Calculated properties

CrNb$_{2}$Ta$_{3}$C$_{6}$ (space group P3m1, #156), -1.5% [1$\bar{1}$00] uniaxial strain / GGA-PBEsol / volume 10.5 Å³/atom
Ir5Au (space group Cmmm), +2% biaxial strain in the (100) plane / CHGNet 0.3.0 (machine-learned potential) / volume 15.3 Å³/atom
Hg$_{3}$BeSeTe$_{3}$ (space group Amm2, #38) / GGA-PBEsol / volume 29.7 Å³/atom
RhV (space group Cmmm, #65), -1.5% [010] uniaxial strain / r²SCAN / volume 13.4 Å³/atom; vs expt.: unstrained RhV (P4/mmm): volume 13.58 Å³/atom (diffraction)
Zr$_{3}$GeP (space group Cmcm, #63) / GGA-PBEsol / volume 19.4 Å³/atom
Ge$_{3}$Sn$_{8}$C (space group P3m1, #156), ε$_{biax}$ = -1.5% in the (0001) plane / PET-OMat-S (machine-learned potential) / volume 29.3 Å³/atom
SrCaY4O8 (space group F-43m), -0.8% biaxial strain in the (001) plane / PET-MAD-S 1.6 (machine-learned potential) / volume 16.2 Å³/atom
SnGeSTe (space group Pm, #6) / rev-vdW-DF2 / volume 26.5 Å³/atom
Al$_{4}$GaCe$_{2}$Si (space group Amm2, #38) / GGA-PBEsol / volume 19.3 Å³/atom
Ni$_{4}$PdSr (space group P$\bar{6}$m2, #187) / r²SCAN / volume 15.2 Å³/atom
Cu$_{2}$SiTe$_{4}$ (space group I$\bar{4}$2m, #121) / SOGGA / volume 25.7 Å³/atom
C22H24S2 (space group P-1), at 3 GPa / HSE06+D3 / volume 7.9 Å³/atom; vs expt.: C22H24S2 (P-1) at ambient pressure: volume 9.79 Å³/atom (300 K, diffraction)
GaIn$_{3}$P$_{2}$Sb$_{2}$ (space group Pm, #6) / MACE-MPA-0 (machine-learned potential) / volume 29.9 Å³/atom
FeSbSe (space group P2$_{1}$/c, #14), ε$_{biax}$ = -1.2% in the (001) plane / GGA-PBEsol / volume 17.2 Å³/atom
NaCs$_{3}$S$_{2}$ (space group P$\bar{4}$m2, #115) / PET-OMat-S (machine-learned potential) / volume 41.7 Å³/atom
antiperovskite InSc$_{3}$N, ε$_{biax}$ = -1.2% in the (111) plane / PET-OMAD-S (machine-learned potential) / volume 16.9 Å³/atom; vs expt.: unstrained InSc3N (Pm-3m): volume 17.60 Å³/atom (diffraction)
Zn$_{4}$Pd$_{3}$CuBa$_{2}$ (space group C222, #21), +2% [100] uniaxial strain / HSE / volume 21.7 Å³/atom
Ni4In3Sn2Sb (space group P3m1), -3.6% biaxial strain in the (0001) plane / GGA-PBEsol / volume 17.8 Å³/atom
HfBi$_{2}$PbO$_{6}$ (space group R3, #146) / SCAN / volume 15.4 Å³/atom
CuPd$_{2}$CaSrGe$_{3}$ (space group P1, #1), +1% [001] uniaxial strain / MACE-MPA-0 (machine-learned potential) / volume 20.8 Å³/atom
SrTiSb (space group I4/mmm) / GGA-PBEsol / volume 26.7 Å³/atom
CaSrO$_{2}$ (space group P$\bar{3}$m1, #164), ordering with P$\bar{3}$m1 symmetry, 25% of pairs unlike / GGA-PBEsol / volume 15.0 Å³/atom
scandium(III) sulfide (space group Fddd, #70), -0.8% [001] uniaxial strain / r²SCAN / volume 21.3 Å³/atom
AlCd$_{2}$AgSe$_{4}$ (space group Cm, #8), +3% [100] uniaxial strain / HSE / volume 27.2 Å³/atom